Simulation summary

crystal  symmetry  case  measured  theory  result
theta-Al2O3  -  -  Al2O3 (R-3c): exciton binding = 0.13 eV (from a model of the critical points, by vacuum ultraviolet spectroscopy)  the Bethe-Salpeter equation (on r²SCAN's bands)  Bethe-Salpeter binding energy Eb of the first singlet exciton 0.590 eV; exciton singlet–triplet splitting 123.7 meV; oscillator strength of the first bright exciton along its strongest polarization direction 5.1 per nm³; first bright exciton's total oscillator strength 1.70 per nm³; energy spacing from the lowest singlet exciton (S1) to the first nondark one 0.000 meV; energy separation from S1 to the first bright excitonic state 0.000 meV
TiGeO4  Cmmm  -  -  the Bethe-Salpeter equation (on r²SCAN's bands)  Bethe-Salpeter binding energy Eb of the first singlet exciton 0.284 eV; exciton singlet–triplet splitting 10.8 meV; energy spacing from the lowest singlet exciton (S1) to the first nondark one 218 meV
SrO3  Aea2  -  -  the Bethe-Salpeter equation (on r²SCAN's bands)  Bethe-Salpeter binding energy Eb of the first singlet exciton 2.073 eV; exciton singlet–triplet splitting 1015.3 meV; oscillator strength of the first bright exciton along its strongest polarization direction 0.5 per nm³; first bright exciton's total oscillator strength 0.16 per nm³; energy spacing from the lowest singlet exciton (S1) to the first nondark one 6 meV; energy separation from S1 to the first bright excitonic state 1649 meV
NaNdBr4  P2/c  -  -  the Bethe-Salpeter equation (on r²SCAN's bands)  Bethe-Salpeter binding energy Eb of the first singlet exciton 1.279 eV; exciton singlet–triplet splitting 213.8 meV; oscillator strength of the first bright exciton along its strongest polarization direction 0.4 per nm³; first bright exciton's total oscillator strength 0.12 per nm³; energy spacing from the lowest singlet exciton (S1) to the first nondark one 24 meV; energy separation from S1 to the first bright excitonic state 320 meV
rhombohedral BiAlO3  R3c  -  -  the Bethe-Salpeter equation (on r²SCAN's bands)  Bethe-Salpeter binding energy Eb of the first singlet exciton 0.179 eV; exciton singlet–triplet splitting 24.9 meV; oscillator strength of the first bright exciton along its strongest polarization direction 2.2 per nm³; first bright exciton's total oscillator strength 1.45 per nm³; energy spacing from the lowest singlet exciton (S1) to the first nondark one 0.000 meV; energy separation from S1 to the first bright excitonic state 0.000 meV
Ca4NdO(BO3)3  Cm  -  -  the Bethe-Salpeter equation (on r²SCAN's bands)  Bethe-Salpeter binding energy Eb of the first singlet exciton 1.090 eV; exciton singlet–triplet splitting 64.3 meV; oscillator strength of the first bright exciton along its strongest polarization direction 0.62 per nm³; first bright exciton's total oscillator strength 0.21 per nm³; energy spacing from the lowest singlet exciton (S1) to the first nondark one 159 meV; energy separation from S1 to the first bright excitonic state 258 meV
monoclinic Nd4Al2O9  -  -  -  the Bethe-Salpeter equation (on r²SCAN's bands)  Bethe-Salpeter binding energy Eb of the first singlet exciton 0.520 eV; exciton singlet–triplet splitting 50.5 meV; energy spacing from the lowest singlet exciton (S1) to the first nondark one 132 meV; energy separation from S1 to the first bright excitonic state 132 meV
PrGaO3  Pnma  -  -  the Bethe-Salpeter equation (on r²SCAN's bands)  Bethe-Salpeter binding energy Eb of the first singlet exciton 0.248 eV; exciton singlet–triplet splitting 26.0 meV; oscillator strength of the first bright exciton along its strongest polarization direction 2.0 per nm³; first bright exciton's total oscillator strength 0.652 per nm³; energy spacing from the lowest singlet exciton (S1) to the first nondark one 41 meV; energy separation from S1 to the first bright excitonic state 41 meV
Al2TeSe2  I41md  -  -  the Bethe-Salpeter equation (on r²SCAN's bands)  Bethe-Salpeter binding energy Eb of the first singlet exciton 0.383 eV; exciton singlet–triplet splitting 271.1 meV; oscillator strength of the first bright exciton along its strongest polarization direction 2.0 per nm³; first bright exciton's total oscillator strength 1.36 per nm³; energy spacing from the lowest singlet exciton (S1) to the first nondark one 0.000 meV; energy separation from S1 to the first bright excitonic state 154 meV
YAB (YAl3(BO3)4)  R32  -  -  the Bethe-Salpeter equation (on r²SCAN's bands)  Bethe-Salpeter binding energy Eb of the first singlet exciton 1.439 eV; energy separation from S1 to the first bright excitonic state 176 meV; energy spacing from the lowest singlet exciton (S1) to the first nondark one 176 meV; first bright exciton's total oscillator strength 0.33 per nm³; oscillator strength of the first bright exciton along its strongest polarization direction 0.5 per nm³; exciton singlet–triplet splitting 183.0 meV
Pr2OS2  P21/c  -  -  the Bethe-Salpeter equation (on r²SCAN's bands)  Bethe-Salpeter binding energy Eb of the first singlet exciton 0.377 eV; exciton singlet–triplet splitting 35.5 meV; oscillator strength of the first bright exciton along its strongest polarization direction 0.7 per nm³; first bright exciton's total oscillator strength 0.241 per nm³; energy spacing from the lowest singlet exciton (S1) to the first nondark one 0.000 meV; energy separation from S1 to the first bright excitonic state 0.000 meV
HfGe2O6  P-31m  gap: G0W0  -  the Bethe-Salpeter equation (on r²SCAN's bands)  Bethe-Salpeter binding energy Eb of the first singlet exciton 0.770 eV; energy separation from S1 to the first bright excitonic state 64 meV; energy spacing from the lowest singlet exciton (S1) to the first nondark one 64 meV; first bright exciton's total oscillator strength 0.39 per nm³; oscillator strength of the first bright exciton along its strongest polarization direction 0.6 per nm³; exciton singlet–triplet splitting 18.5 meV
YSc3O6  P21/m  -  -  the Bethe-Salpeter equation (on r²SCAN's bands)  Bethe-Salpeter binding energy Eb of the first singlet exciton 0.405 eV; exciton singlet–triplet splitting 14.3 meV; energy spacing from the lowest singlet exciton (S1) to the first nondark one 274 meV
Ba2OTe  P4/nmm  -  -  the Bethe-Salpeter equation (on r²SCAN's bands)  Bethe-Salpeter binding energy Eb of the first singlet exciton 0.193 eV; exciton singlet–triplet splitting 8.1 meV; energy spacing from the lowest singlet exciton (S1) to the first nondark one 160 meV; energy separation from S1 to the first bright excitonic state 160 meV
Ba3Sc4O9  R-3m  -  -  the Bethe-Salpeter equation (on r²SCAN's bands)  Bethe-Salpeter binding energy Eb of the first singlet exciton 0.786 eV; exciton singlet–triplet splitting 76.9 meV; oscillator strength of the first bright exciton along its strongest polarization direction 2.3 per nm³; first bright exciton's total oscillator strength 0.77 per nm³; energy spacing from the lowest singlet exciton (S1) to the first nondark one 166 meV; energy separation from S1 to the first bright excitonic state 286 meV
YSc(BO3)2  R-3  gap: HSE06  -  the Bethe-Salpeter equation (on r²SCAN's bands)  Bethe-Salpeter binding energy Eb of the first singlet exciton 1.242 eV; energy separation from S1 to the first bright excitonic state 0.000 meV; energy spacing from the lowest singlet exciton (S1) to the first nondark one 0.000 meV; first bright exciton's total oscillator strength 0.39 per nm³; oscillator strength of the first bright exciton along its strongest polarization direction 1.2 per nm³; exciton singlet–triplet splitting 84.3 meV
SrSbF5  Pbcm  -  -  the Bethe-Salpeter equation (on r²SCAN's bands)  Bethe-Salpeter binding energy Eb of the first singlet exciton 1.452 eV; exciton singlet–triplet splitting 1464.2 meV; oscillator strength of the first bright exciton along its strongest polarization direction 6.0 per nm³; first bright exciton's total oscillator strength 1.99 per nm³; energy spacing from the lowest singlet exciton (S1) to the first nondark one 0.000 meV; energy separation from S1 to the first bright excitonic state 0.000 meV
RbYP4O12  C2/c  -  -  the Bethe-Salpeter equation (on r²SCAN's bands)  Bethe-Salpeter binding energy Eb of the first singlet exciton 1.084 eV; exciton singlet–triplet splitting 63.1 meV; energy spacing from the lowest singlet exciton (S1) to the first nondark one 38 meV
CaCeV2O8  I-4m2  -  -  the Bethe-Salpeter equation (on r²SCAN's bands)  Bethe-Salpeter binding energy Eb of the first singlet exciton 0.905 eV; exciton singlet–triplet splitting 5.6 meV; oscillator strength of the first bright exciton along its strongest polarization direction 1.1 per nm³; first bright exciton's total oscillator strength 0.38 per nm³; energy spacing from the lowest singlet exciton (S1) to the first nondark one 0.000 meV; energy separation from S1 to the first bright excitonic state 0.000 meV
SrCaTi2Ge2O10  P21  -  -  the Bethe-Salpeter equation (on r²SCAN's bands)  Bethe-Salpeter binding energy Eb of the first singlet exciton 1.049 eV; exciton singlet–triplet splitting 137.3 meV; oscillator strength of the first bright exciton along its strongest polarization direction 4.5 per nm³; first bright exciton's total oscillator strength 1.50 per nm³; energy spacing from the lowest singlet exciton (S1) to the first nondark one 0.000 meV; energy separation from S1 to the first bright excitonic state 162 meV
normal spinel MgAl2O4  -  -  -  the Bethe-Salpeter equation (on r²SCAN's bands)  Bethe-Salpeter binding energy Eb of the first singlet exciton 0.605 eV; exciton singlet–triplet splitting 96.5 meV; oscillator strength of the first bright exciton along its strongest polarization direction 8.38 per nm³; first bright exciton's total oscillator strength 8.38 per nm³; energy spacing from the lowest singlet exciton (S1) to the first nondark one 0.000 meV; energy separation from S1 to the first bright excitonic state 0.000 meV
RbHgCl3  Pnma  -  -  the Bethe-Salpeter equation (on r²SCAN's bands)  Bethe-Salpeter binding energy Eb of the first singlet exciton 1.312 eV; energy separation from S1 to the first bright excitonic state 13 meV; energy spacing from the lowest singlet exciton (S1) to the first nondark one 13 meV; first bright exciton's total oscillator strength 0.34 per nm³; oscillator strength of the first bright exciton along its strongest polarization direction 1.0 per nm³; exciton singlet–triplet splitting 576.5 meV
Sr2MgH6  P-3m1  -  -  the Bethe-Salpeter equation (on r²SCAN's bands)  Bethe-Salpeter binding energy Eb of the first singlet exciton 0.310 eV; oscillator strength of the first bright exciton along its strongest polarization direction 9.2 per nm³; first bright exciton's total oscillator strength 3.08 per nm³; energy spacing from the lowest singlet exciton (S1) to the first nondark one 162 meV; energy separation from S1 to the first bright excitonic state 162 meV
CeTh3O8  R-3m  -  -  the Bethe-Salpeter equation (on r²SCAN's bands)  Bethe-Salpeter binding energy Eb of the first singlet exciton 0.690 eV; exciton singlet–triplet splitting 111.7 meV; oscillator strength of the first bright exciton along its strongest polarization direction 0.5 per nm³; first bright exciton's total oscillator strength 0.34 per nm³; energy spacing from the lowest singlet exciton (S1) to the first nondark one 17 meV; energy separation from S1 to the first bright excitonic state 17 meV
Tb(SH)S  P21/m  -  -  the Bethe-Salpeter equation (on r²SCAN's bands)  Bethe-Salpeter binding energy Eb of the first singlet exciton 0.212 eV; exciton singlet–triplet splitting 5.9 meV; energy spacing from the lowest singlet exciton (S1) to the first nondark one 184 meV
jeppeite (K2Ti6O13)  C2/m  -  -  the Bethe-Salpeter equation (on r²SCAN's bands)  Bethe-Salpeter binding energy Eb of the first singlet exciton 0.877 eV; exciton singlet–triplet splitting 36.4 meV; oscillator strength of the first bright exciton along its strongest polarization direction 2.4 per nm³; first bright exciton's total oscillator strength 0.80 per nm³; energy spacing from the lowest singlet exciton (S1) to the first nondark one 0.000 meV; energy separation from S1 to the first bright excitonic state 65 meV